DFT results

| formula | symmetry | system | functional | remark | calculated band gap [eV] | measured |
|---|---|---|---|---|---|---|
| In5P2AsBi2 | Cm | - | PBE+D3(BJ) | - | 0.0 | - |
| ordered Sn0.25Si0.625Ge0.125 | P3m1 | uniaxial strain ε = -1% along [11-20] | PBE | - | 0.0 | - |
| Ge4S2SeTe | Pm | - | rev-vdW-DF2 | - | 0.7 | - |
| MnZnTe2 | R3m | - | PBEsol | not the ground state | 0.0 | MnZnTe2 (alloy, F-43m): optical gap 2.0 eV (UV-vis-NIR absorption edge) |
| ReMoO6 | P4/mmm | ε_biax = +2% in the (001) plane, all other strains zero | PBEsol | - | 0.0 | - |
| InF3 | R-3c | 4 GPa | PBE0@PBE | - | 7.3 | InF3 (R-3c) at ambient pressure: band gap 8.2 eV |
| ordered Hf0.5Ti1.5N | Amm2 | uniaxial strain ε = -0.5% along [010] | RPBE | - | 0.0 | - |
| MgZr2As3Cl | P4/mmm | - | AM05 | - | 0.0 | - |
| GeSi5 | I-4m2 | 2 GPa | PBE0@PBE | - | 1.7 | - |
| SnSiSe4 | - | sheet | PBEsol | - | 0.0 | - |
| HCdOCl | P63mc | +2.4% strain along [11-20], no Poisson relaxation | LDA | - | 2.1 | - |
| AlN | Fm-3m | - | PBE | - | 4.4 | AlN (adamantine, P63mc): band gap 6.2 eV (300 K) |
| Cd6S4SeTe | P3m1 | - | PBE0+D3(BJ) | - | 1.2 | - |
| Li2CdZnF6 | R3 | uniaxial strain ε = +0.8% along [11-20] | PBEsol | - | 3.8 | - |
| gamma-CuTi-type TiAg | - | 6 GPa | vdW-DF2 | - | 0.0 | - |
| Sb2AlAs3 | P3m1 | - | rSCAN | - | 0.0 | - |
| ordered Zr0.5Ti0.5O2 | I-4m2 | - | GW (G0W0@PBE) | - | 3.8 | Zr0.5Ti0.5O2 (alloy, Pbcn): band gap 3.65 eV (diffuse reflectance at room temperature) |
| Hf3Si3N8 | Imm2 | on the lattice of Ge3Si3N8 | HSE06 | - | 2.0 | - |
| ordered Cd0.5Zn0.5Te | P3m1 | ε_biax = +1.5% in the (0001) plane | LDA | - | 0.7 | - |
| TiSiO4 | P2 | ε_biax = -1% in the (001) plane | HSE06 | - | 5.8 | - |
| MgZrS3 | P1 | - | mBJ | - | 0.9 | - |
| B1 PbTe | - | +2.4% strain along [001], no Poisson relaxation | PBE0@PBE | - | 1.6 | unstrained PbTe (rock salt, Fm-3m): band gap 0.19 eV (4 K, earlier experiment) |
| Na2Bi2S3Se | Imm2 | uniaxial strain ε = -1.6% along [001] | PBE | doubtful: the k-points may have missed a band edge, or a crossing of bands | 0.8 | - |
| BeCd2PbSe4 | Pmm2 | - | PBEsol | - | 0.7 | - |